First-principles data

Within HSE06 hybrid DFT, CuCrHfSe4 (space group P2/m) (+1% uniaxial strain along [001]) is found to have a calculated E_gap of 0.6 eV.
CdTi2SnO6 (space group No. 146) (+5.4% shear strain between [0001] and [11-20]) was studied in revPBE, where its calculated E_gap equals 1.4 eV.
sperrylite (platinum diarsenide) was studied in HSE03, where its calculated E_gap equals 0.4 eV. As measured, PtAs2 (Pa-3) has a band gap of 0.55 eV.
Within HSE06@PBE, gamma-TeO2 (space group P212121) (+0.75% biaxial strain in the (001) plane) is found to have a calculated E_gap of 4.0 eV. Measurements on unstrained TeO2 (amorphous) find an optical gap of 3.37 eV.
BaPbTi2O6 (space group No. 38) (-0.75% biaxial strain in the (001) plane) was studied in HSE03, where its calculated E_gap equals 3.2 eV.
Hf3TiN4 (space group Pm-3m) (on the lattice of Hf3ZrN4) was studied in TPSS, where its calculated E_gap equals 0.0 eV.
Within r2SCAN meta-GGA, Li2TiMoO6 (space group No. 146) (on the lattice of Li2ZrMoO6) is found to have a calculated E_gap of 3.4 eV.
wolframite indium orthoniobate was studied in PBE+D2, where its calculated E_gap equals 3.3 eV.
rutile SnO2 (space group P42/mnm) (+2.4% shear strain between [100] and [001]) was studied in HSE06@PBE, where its calculated E_gap equals 2.7 eV. When SnO2 (P42/mnm) is measured, the band gap is 3.6 eV (n-type).
Within GW (G₀W₀@PBE), CdI2-type stannic selenide (+2.4% biaxial strain in the (0001) plane, other dimensions held) is found to have a calculated E_gap of 0.7 eV. Measurements on unstrained SnSe2 (P-3m1) find a band gap of 1.0 eV.
ordered Si0.25Ge0.75O2 (space group No. 5) (+2% uniaxial strain along [010], other dimensions held) was studied in GLLB-SC, where its calculated E_gap equals 6.9 eV.
WNbS2Se2 (space group P3m1) was studied in r2SCAN meta-GGA, where its calculated E_gap equals 0.0 eV.
Within r2SCAN meta-GGA, YLaTaNbO8 (space group No. 3) is found to have a calculated E_gap of 4.0 eV.
rock-salt lithium chloride (space group No. 225) (+1% biaxial strain in the (110) plane) was studied in PBE0, where its calculated E_gap equals 8.6 eV. In experiments on unstrained LiCl (Fm-3m), the band gap is 9.4 eV.
wurtzite beryllium selenide (space group No. 186) (+3% biaxial strain in the (0001) plane, other dimensions held) was studied in HSE06@PBE, where its calculated E_gap equals 4.2 eV. Measurements on unstrained BeSe (F-43m) find a band gap of 4.0 eV.
Within GW (G₀W₀@PBEsol), CuPt-ordered Ga0.5Al0.5As (at 2 GPa) is found to have a calculated E_gap of 1.9 eV.
La3Pt3Sb4 (space group I-43d) (on the lattice of La3Pt3Bi4) was studied in DFT (PBEsol), where its calculated E_gap equals 0.0 eV.
Within HSE06+D3(BJ), CsAuCuI3 (space group No. 40) is found to have a calculated E_gap of 2.2 eV.
BeCd2HgTe4 (space group No. 6) (+0.75% biaxial strain in the (010) plane) was studied in PBE0@PBE, where its calculated E_gap equals 1.9 eV.
Within HSE06 hybrid DFT, BiTe (space group P-3m1) (on the lattice of SbTe) (remark: doubtful: the gap is so narrow that the bands may be crossed or inverted) is found to have a calculated E_gap of 0.1 eV.
KLaTi2O6 (space group No. 123) (-1.6% biaxial strain in the (001) plane) was studied in AM05, where its calculated E_gap equals 1.8 eV.
Within HSE06@PBE, In2Ga3AlN6 (space group No. 8) (+2.4% biaxial strain in the (100) plane) is found to have a calculated E_gap of 1.9 eV.
Within DFT (PBE), ErGa3 (space group No. 221) (at 10 GPa) is found to have a calculated E_gap of 0.0 eV.
A sheet of Sc3SbTe6 was studied in HSE06 hybrid DFT, where its calculated E_gap equals 1.4 eV.
ordered Sn0.5Si0.5O2 (space group No. 65) was studied in WC, where its calculated E_gap equals 2.1 eV.
Within DFT (PBE), a two-dimensional crystal of LiBiCl4 is found to have a calculated E_gap of 2.9 eV.
Sc2AlN3 (space group No. 164) was studied in GW (G₀W₀@PBE), where its calculated E_gap equals 1.4 eV.
Within DFT (PBEsol), CoNi (space group No. 194) (on the lattice of CoCu) is found to have a calculated E_gap of 0.0 eV.
Within r2SCAN meta-GGA, Ba2AlTaO6 (barium aluminum tantalate) (space group No. 225) is found to have a calculated E_gap of 4.1 eV.
Within DFT (PBE), Ta2NbN3 (space group No. 187) (-1.6% uniaxial strain along [1-100]) is found to have a calculated E_gap of 0.0 eV.
Within DFT (PBEsol), ordered CoSi0.5Ge0.5 (space group No. 26) (+1.6% uniaxial strain along [100]) is found to have a calculated E_gap of 0.0 eV.
ordered Ta0.5Nb0.5C (space group No. 187) was studied in PW91, where its calculated E_gap equals 0.0 eV.